First-principles data

LDA predicts that HfCaO3 in #148 has a mean electronic relative permittivity of 3.985, a long-wavelength refractive index (mean over directions) of 1.996 and a birefringence (extraordinary less ordinary index) of -0.114. AK13 gives BiSbTe3 in #10 (remark: doubtful) a mean electronic relative permittivity of 25.08 and a long-wavelength refractive index (mean over directions) of 5.008. In the lab, CaO (Fm-3m) shows a refractive index of 1.837 (at 600 nm). In the lab, CaO (rock-salt, Fm-3m) shows an electronic permittivity of 3.3. r2SCAN gives B3 CaO a mean electronic relative permittivity of 3.087, a long-wavelength refractive index (mean over directions) of 1.757 and a birefringence (extraordinary less ordinary index) of 0.000. In the lab, CaF2 (Fm-3m) shows an electronic permittivity of 2.06 and a refractive index of 1.433 (powder, at 589 nm, grain immersion). In the lab, CaF2 (Fm-3m) shows a size of the birefringence of 0.0025 (evaporated film, from columnar microstructure, optic axis normal to film). PBEsol predicts that cubic CaF2 has a mean electronic relative permittivity of 2.324, a long-wavelength refractive index (mean over directions) of 1.524 and a birefringence (extraordinary less ordinary index) of 0.000. PBEsol gives CaMg2Se2S in Imm2 a mean electronic relative permittivity of 6.123 and a long-wavelength refractive index (mean over directions) of 2.474. r2SCAN+D3(BJ)-ATM predicts that AlIn2Sc2N5 in #160 has a mean electronic relative permittivity of 7.637, a long-wavelength refractive index (mean over directions) of 2.764 and a birefringence (extraordinary less ordinary index) of -0.027. PBEsol gives BaPdO3 in R-3 (remark: doubtful) a mean electronic relative permittivity of 7.788 and a long-wavelength refractive index (mean over directions) of 2.791. r2SCAN predicts that Li2KCsCl4 in #65 has a mean electronic relative permittivity of 2.411 and a long-wavelength refractive index (mean over directions) of 1.553. PBEsol gives CdLiKSe2 in #156 (remark: doubtful) a mean electronic relative permittivity of 5.390, a mean lattice thermal conductivity at 300 K of 1.911 W/(m K), a lattice thermal conductivity across the c axis at 300 K of 2.301 W/(m K), a lattice thermal conductivity along the c axis at 300 K of 1.131 W/(m K), a mean lattice thermal conductivity at 300 K with a single isotope of each element of 1.935 W/(m K) and a long-wavelength refractive index (mean over directions) of 2.322. PBEsol gives AlCsC2S3O3 in #1 a mean electronic relative permittivity of 4.119 and a long-wavelength refractive index (mean over directions) of 2.030. PBEsol predicts that SrBaSb2O4Cl2 in #38 has a mean electronic relative permittivity of 4.209 and a long-wavelength refractive index (mean over directions) of 2.052. PBEsol gives WMoKCs3O8 in #156 a mean electronic relative permittivity of 2.842, a long-wavelength refractive index (mean over directions) of 1.686 and a birefringence (extraordinary less ordinary index) of 0.034. r2SCAN+D3(BJ)-ATM predicts that MgZnSeS in Cc has a mean electronic relative permittivity of 4.854 and a long-wavelength refractive index (mean over directions) of 2.203. r2SCAN gives Cd2HgZn3S6 in P3m1 (-2% biaxial strain in the (10-10) plane) (remark: doubtful) a mean electronic relative permittivity of 5.932 and a long-wavelength refractive index (mean over directions) of 2.436. PBEsol gives CdMg5S3Se3 in #25 a mean electronic relative permittivity of 6.767 and a long-wavelength refractive index (mean over directions) of 2.601. AM05 gives BaBiSbO6 in P312 (on the lattice of BaBiAsO6) a mean electronic relative permittivity of 3.734, a long-wavelength refractive index (mean over directions) of 1.932 and a birefringence (extraordinary less ordinary index) of -0.176.